Be₂GaAlAs₂Te₂ (space group No. 6) by DFT-HSE06 → calculated E_gap 2.0 eV
CuNbMo₂Se₆ (space group No. 193) by DFT-HSE06 → calculated E_gap 1.0 eV
Sr₃BSbN₂ (space group No. 221), (110) slab by r²SCAN+rVV10 → surface energy σ 1.0 J/m²
zinc blende AlP (space group No. 216) by DFT-r2SCAN → D_calc 2.34 g/cm3, signed distance to the hull of all other phases (positive above) -589 meV atom⁻¹, cohesive energy (E_coh) 4.24 eV/atom; vs measured: density 2.36 g/cm³ (sphalerite, X-ray density), cohesive energy 4.31 eV per atom (with the zero-point energy taken out)
PdTiTa₂(PO₄)₆ (space group No. 146) by r²SCANh → calculated Eg (direct) 3.21 eV, bandgap calculated with spin–orbit coupling (SOC) 3.18 eV, D_calc 3.97 g/cm3, signed distance to the hull of all other phases (positive above) -2 meV atom⁻¹
Na₂LiSn₃N₃ (space group No. 157) by r²SCAN+rVV10 → D_calc 4.96 g/cm3, signed distance to the hull of all other phases (positive above) 24 meV atom⁻¹, cohesive energy (E_coh) 3.43 eV/atom
Ca₃MoO₆ (space group No. 146) by r²SCAN, at 0 K, by one route → Ps 53.1 μC/cm²
Ca₂GaAl₃O₈ (space group No. 6) by an estimate of Ce³⁺'s light (r²SCAN+U ΔSCF and a learned potential's force constants) → predicted Stokes shift ΔS of the Ce³⁺ activator 0.23 eV, estimated PL linewidth of each Ce(III) doublet component at T = 300 K 208 meV
Gd₂VO₂Se₂ (space group No. 166), (01-15) slab by DFT-r2SCAN → surface energy σ 0.7 J/m²
NaLi4Mg4Zn5BeAl5Te20 (space group I-4) by DFT-HSE06 → bandgap calculated with spin–orbit coupling (SOC) 2.47 eV
Sr2Bi2O7 (space group Imma) by DFT-PBEsol → B0 113 GPa
Ta₄NbWRe₄ (space group No. 139), (100) slab by DFT-r2SCAN → surface energy σ 3.3 J/m²